Within MACE-MPA-0 (machine-learned potential), BaK2HfSe3S [P1] is found to have a bulk modulus of 20 GPa.
Within CAM-B3LYP, SrCaMgS3 [C2/c, monoclinic] (in the SrCaMgSe3 lattice) is found to have a theoretical smallest direct gap of 6.207 eV.
MgAl2SiO6 [R-3, rhombohedral] was studied in DFT (PBEsol), where its lowest optical phonon at the zone centre (negative if imaginary) equals 240.8 cm⁻¹, its mean electronic relative permittivity equals 3.215, its long-wavelength refractive index (mean over directions) equals 1.793 and its birefringence (extraordinary less ordinary index) equals 0.000.
M-type lutetium tantalate (ε_biax = -0.8% in the (001) plane) was studied in DFT (r2SCAN), where its lattice constant a equals 6.862 Å, its lattice constant b equals 10.74 Å, its lattice constant c equals 5.025 Å, its density equals 9.911 g/cm³, its mean distance to the nearest neighbour equals 1.953 Å and its shortest distance from O to its first shell of neighbours equals 1.860 Å. Measurements on unstrained LuTaO4 (phase not stated) find a density of 9.75 g/cm³.
Within PET-MAD-S 1.6 (machine-learned potential), Cu3AsS4 [P-43m, cubic] (ε_biax = +2% in the (111) plane) (remark: without LO-TO splitting) is found to have a top optical phonon of 311 cm-1.
Within rVV10, trigonal Se [P3121] (+1.5% uniaxial strain along [1-100], other dimensions held) (remark: doubtful: it relaxed to a cell whose proportions differ from the given one's by over 8%; without LO-TO splitting) is found to have a top optical phonon of 194 cm-1. When unstrained Se (trigonal selenium, P3121) is measured, the highest zone-centre phonon is 237 cm⁻¹ (single crystal, A1, Raman).
ordered Mg0.5Cd0.5S [R-3m, rhombohedral] was studied in DFT (r2SCAN), where its energy of formation equals -0.96 eV/atom.
Within N12, Rb2Ag2SeTe [P-6m2, hexagonal] (in the K2Ag2SeTe lattice) (remark: doubtful: the gap is so narrow that the bands may be crossed or inverted) is found to have a theoretical smallest direct gap of 0.069 eV.
TiHfZr2 [Cmmm] was studied in DFT (PBEsol), where its lowest optical phonon at the zone centre (negative if imaginary) equals 58.36 cm⁻¹, its electron-phonon coupling constant λ equals 1.480 and its electrons' mean free path at 300 K equals 1.556 nm.
Ti2TaVGe2 [P-4m2, tetragonal] was studied in hybrid DFT (HSE06) (remark: doubtful: the cell is unstable against strain in DFT), where its elastic constant C11 equals 185.3 GPa, its elastic constant C12 equals 203.5 GPa, its elastic constant C13 equals 92.91 GPa, its elastic constant C33 equals 352.1 GPa and its elastic constant C44 equals 84.26 GPa.
LiCd2AlS4 [I-42m, tetragonal] was studied in AM05, where its energy of formation equals -0.89 eV/atom.
InBSb2 [P-4m2, tetragonal] (-1% [100] uniaxial strain) was studied in DFT (PBEsol), where its volume equals 25.2 Å³/atom.
Within DFT (r2SCAN), ordered Si0.5Ge0.5O2 [P1, triclinic] (ε_biax = +0.5% in the (100) plane) is found to have an energy relative to the unstrained cell of 0.175 meV/atom and a mean in-plane stress, positive in tension of 0.424 GPa.
Within PET-MAD-S 1.6 (machine-learned potential), ScHfMo4 [F-43m, cubic] is found to have a volume of 18.1 Å³/atom.
CaFeOS [Cmc21, orthorhombic] (in the CaCoOS lattice) was studied in PBEsol+DMFT, where its largest lasting moment of a d shell in the paramagnet equals 3.740 μB and its largest instantaneous moment of a d shell equals 3.778 μB.
Within TM, Ta3Mo4 [R3m, rhombohedral] is found to have a density of states within about 0.2 eV of the Fermi level of 0.525 states/eV per atom.
Within DFT (PBEsol), SnWO5 [Amm2, orthorhombic] is found to have a volume of 14.0 Å³/atom.
Ga2AlIn2Sb5 [R3m, rhombohedral] was studied in DFT (PBEsol), where its lowest optical phonon at the zone centre (negative if imaginary) equals 27.41 cm⁻¹.
Within PET-MAD-S 1.6 (machine-learned potential), Mo2CuGa [Pmmm] (remark: without LO-TO splitting) is found to have a top optical phonon of 228 cm-1.
Hf2Pd3Ag [P4mm] (+0.5% uniaxial strain along [001]) was studied in hybrid DFT (HSE06), where its density of states within about 0.2 eV of the Fermi level equals 0.275 states/eV per atom, its energy relative to the unstrained cell equals 0.281 meV/atom and its uniaxial stress, positive in tension equals 0.939 GPa.
TaRuNi4 [F-43m, cubic] was studied in DFT (PBEsol), where its largest spin moment on one atom equals 0.308 μB, its Poisson's ratio (Hill average) equals 0.292, its longitudinal speed of sound in a polycrystal equals 6.029 km/s, its transverse speed of sound in a polycrystal equals 3.269 km/s and its elastic Debye temperature equals 476.8 K.
Within PET-OMAD-S (machine-learned potential), tetragonal SnTiO3 [P4mm, tetragonal] is found to have a bulk modulus of 82 GPa. Measurements on SnTiO3 (R-3) find a bulk modulus of 23 GPa (synchrotron powder diffraction in a diamond anvil cell to 19 GPa).
L12 Mg3In [Pm-3m, cubic] was studied in SG4 (remark: without LO-TO splitting), where its top optical phonon equals 244 cm-1.
Ti2VB2 [P4/mbm, tetragonal] was studied in hybrid DFT (HSE06), where its volume equals 10.9 Å³/atom.